{"formula": "Hf3NiSi4", "sg": "Pm, monoclinic", "xc": "MACE-MPA-0 (machine-learned potential)", "atomic volume [Å^3/atom]": 16}
{"formula": "fcc Ca", "sg": "Fm-3m", "case": "at 4 GPa", "xc": "DFT-PBE", "atomic volume [Å^3/atom]": 35, "experiment": "Ca (Fm-3m) at ambient pressure: volume 43.63 Å³/atom (299 K, diffraction)"}